[PBEsol] orthorhombic PuSi (plutonium silicide) [Pnma], Ge-on-Si substitution, with 25% germanium (remark: doubtful): lattice parameter along the a axis = 7.957 Å, b lattice parameter = 3.836 Å, unit cell dimension c = 5.584 Å, average distance from the dopant site to its 2 nearest neighbors = 2.477 Å, per-atom volume change ΔV/V_0 = 1.838 %
[r2SCAN] hexagonal Ba3RuN3 (barium ruthenium nitride) [P63/m]: lattice parameter along the a axis = 8.225 Å, unit cell dimension c = 5.511 Å
[r2SCAN] La12In3Al [P4/mmm], Ca substituting for La (site 3 of 5), 1 in 24: lattice parameter along the a axis = 5.053 Å, unit cell dimension c = 20.22 Å, average distance from the dopant site to its 12 nearest neighbors = 3.612 Å, per-atom volume change ΔV/V_0 = 0.081 %
[r2SCAN] hexagonal TiB2, Bi-on-Ti substitution, 1 in every 8 substituted: lattice parameter along the a axis = 3.059 Å, unit cell dimension c = 3.396 Å, average distance from the dopant site to its 12 nearest neighbors = 2.561 Å, per-atom volume change ΔV/V_0 = 7.805 %
[r2SCAN] B2 PdCu, Zr-on-Cu substitution, 1 in every 16 substituted: lattice parameter along the a axis = 3.004 Å, average distance from the dopant site to its 8 nearest neighbors = 2.655 Å, per-atom volume change ΔV/V_0 = 2.087 %
[PBEsol] trigonal Ru4IrCo5 intermetallic [P3m1], Cu-on-Co substitution (site 1 of 5), with 20% copper: lattice parameter along the a axis = 2.634 Å, unit cell dimension c = 20.47 Å, average distance from the dopant site to its 12 nearest neighbors = 2.607 Å, per-atom volume change ΔV/V_0 = 1.083 %
[r2SCAN] monoclinic Ga5 P4 Sb1 [Cm], Pb-on-Ga substitution (site 3 of 5), 1 in every 15 substituted: lattice parameter along the a axis = 13.25 Å, b lattice parameter = 3.961 Å, unit cell dimension c = 9.805 Å, average distance from the dopant site to its 4 nearest neighbors = 2.754 Å, per-atom volume change ΔV/V_0 = 2.566 %
[PBEsol] orthorhombic Ni2VS4 (nickel vanadium sulfide) [Imma], In-on-Ni substitution (4-fold site), 1 in every 8 substituted: lattice parameter along the a axis = 6.496 Å, b lattice parameter = 6.883 Å, unit cell dimension c = 9.824 Å, average distance from the dopant site to its 4 nearest neighbors = 2.427 Å, per-atom volume change ΔV/V_0 = 4.919 %
[r2SCAN] zinc-blende CdTe, Si-on-Te substitution, 1 in every 16 substituted: lattice parameter along the a axis = 6.519 Å, average distance from the dopant site to its 4 nearest neighbors = 2.561 Å, per-atom volume change ΔV/V_0 = -1.725 %
[r2SCAN] orthorhombic Ag3 Nb1 Se2 Te2 [Cmm2], Cd-on-Ag substitution (site 2 of 2), 1 in every 12 substituted: lattice parameter along the a axis = 8.764 Å, b lattice parameter = 9.294 Å, unit cell dimension c = 6.269 Å, average distance from the dopant site to its 4 nearest neighbors = 2.730 Å, per-atom volume change ΔV/V_0 = 1.652 %
[PBEsol] CeNiAs [P-6m2], Sb substituting for As, 1 in 8: lattice parameter along the a axis = 4.090 Å, unit cell dimension c = 3.901 Å, average distance from the dopant site to its 3 nearest neighbors = 2.463 Å, per-atom volume change ΔV/V_0 = 2.131 %
[r2SCAN] Sc4N2Te3 [Pnma], Ca substituting for Sc (9-fold site), 1 in 16: lattice parameter along the a axis = 6.918 Å, b lattice parameter = 11.20 Å, unit cell dimension c = 10.70 Å, average distance from the dopant site to its 2 nearest neighbors = 2.299 Å, per-atom volume change ΔV/V_0 = 1.558 %
[HSE06] tetragonal Bi2 O2 Te1 [I4/mmm], Sb-on-Bi substitution, with 25% antimony: lattice parameter along the a axis = 3.932 Å, unit cell dimension c = 12.90 Å, average distance from the dopant site to its 4 nearest neighbors = 2.129 Å, per-atom volume change ΔV/V_0 = -0.678 %
[r2SCAN] Se1 Sn2 Te2, P-on-Se substitution in a sheet, 1 in every 7 substituted: lattice parameter along the a axis = 4.177 Å, z_max − z_min of the atomic positions = 6.819 Å, average distance from the dopant site to its 6 nearest neighbors = 2.855 Å, per-atom area change ΔA/A_0 = -0.354 %
[r2SCAN] orthorhombic W7Mo5 intermetallic [Cmmm], vanadium-on-W substitution (site 2 of 3), 1 in every 14 substituted: lattice parameter along the a axis = 6.311 Å, b lattice parameter = 18.90 Å, unit cell dimension c = 3.156 Å, average distance from the dopant site to its 8 nearest neighbors = 2.716 Å, per-atom volume change ΔV/V_0 = -0.693 %
[r2SCAN] orthorhombic BaIrIn4 intermetallic [Pmma]: lattice parameter along the a axis = 8.690 Å, b lattice parameter = 4.434 Å, unit cell dimension c = 7.994 Å [experiment: a = 8.642, b = 4.396, c = 7.906 Å (273 K, diffraction, on the paper's own axes)]
[r2SCAN] rhombohedral ScInO3 (scandium indium oxide) [R3], Cd-on-In substitution (site 1 of 2), 1 in every 8 substituted: lattice parameter along the a axis = 5.463 Å, unit cell dimension c = 15.10 Å, average distance from the dopant site to its 6 nearest neighbors = 2.239 Å, per-atom volume change ΔV/V_0 = 0.906 %
[r2SCAN] tetragonal Fe4Co5 intermetallic [I4/mmm], Al-on-Fe substitution, 1 in every 12 substituted: lattice parameter along the a axis = 8.506 Å, unit cell dimension c = 2.833 Å, average distance from the dopant site to its 8 nearest neighbors = 2.491 Å, per-atom volume change ΔV/V_0 = 0.132 %
[PBEsol] Mn2Ga2Sn [P-3m1]: lattice parameter along the a axis = 4.338 Å, unit cell dimension c = 4.955 Å, theoretical density = 7.569 g/cm3, mean distance to the closest neighbouring atom = 2.494 Å, separation of the closest pair of atoms = 2.475 Å
[HSE06+D3] monoclinic At4 Ta1 [C2/m], Nb-on-Ta substitution, with 25% niobium: lattice parameter along the a axis = 13.83 Å, b lattice parameter = 7.861 Å, unit cell dimension c = 9.698 Å, average distance from the dopant site to its 7 nearest neighbors = 2.934 Å, per-atom volume change ΔV/V_0 = -0.359 %
[PBEsol] Sr3Zn11 [Immm], Ta substituting for Sr (17-fold site), 11.1% Ta: lattice parameter along the a axis = 4.409 Å, b lattice parameter = 8.893 Å, unit cell dimension c = 13.20 Å, average distance from the dopant site to its 17 nearest neighbors = 3.115 Å, per-atom volume change ΔV/V_0 = -3.464 %
[r2SCAN] Mo1 S2 Ta1 Te2, isolated sheet: lattice parameter along the a axis = 3.464 Å, b lattice parameter = 6.004 Å, z_max − z_min of the atomic positions = 3.340 Å
[r2SCAN] Cu3AsSSe3 [Cm]: lattice parameter along the a axis = 7.732 Å, b lattice parameter = 7.786 Å, unit cell dimension c = 6.669 Å
[r2SCAN] orthorhombic CsNa2P (cesium sodium phosphide) [Pmmn]: lattice parameter along the a axis = 4.972 Å, b lattice parameter = 6.980 Å, unit cell dimension c = 7.368 Å
[PBEsol] tetragonal UFe5Si3 (uranium iron silicide) [P4/mmm], As-on-Si substitution (8-fold site), 1 in every 12 substituted (remark: doubtful): lattice parameter along the a axis = 3.877 Å, unit cell dimension c = 7.478 Å, average distance from the dopant site to its 8 nearest neighbors = 2.395 Å, per-atom volume change ΔV/V_0 = 0.565 %
[r2SCAN] orthorhombic YCdGa intermetallic [Cmcm]: lattice parameter along the a axis = 4.602 Å, b lattice parameter = 7.986 Å, unit cell dimension c = 7.298 Å, theoretical density = 6.711 g/cm3, mean distance to the closest neighbouring atom = 2.847 Å, mean Ga–neighbor distance (3 nearest neighbors) = 2.660 Å
[r2SCAN] Mg4LaCu [P-62m]: lattice parameter along the a axis = 10.37 Å, unit cell dimension c = 4.505 Å
[r2SCAN] tetragonal MgPd14Sb (magnesium palladium antimonide) [P4/mmm]: lattice parameter along the a axis = 5.598 Å, unit cell dimension c = 7.790 Å
[r2SCAN] hexagonal Ta2CrB6 (tantalum chromium boride) [P6/mmm]: lattice parameter along the a axis = 3.067 Å, unit cell dimension c = 9.669 Å
[r2SCAN] CaPtSi [P213]: lattice parameter along the a axis = 6.344 Å, theoretical density = 6.847 g/cm3, mean distance to the closest neighbouring atom = 2.598 Å, separation of the closest pair of atoms = 2.311 Å [experiment: a = 6.32 Å]
[PBEsol] BaRh2GeP, (100) film, about 8 Å thick: lattice parameter along the a axis = 3.987 Å, b lattice parameter = 12.66 Å, mean distance to the closest neighbouring atom = 2.500 Å, z_max − z_min of the atomic positions = 6.673 Å
[r2SCAN] orthorhombic Fe2CoPt3Ni2 intermetallic [Pmmm]: lattice parameter along the a axis = 3.618 Å, b lattice parameter = 3.802 Å, unit cell dimension c = 7.508 Å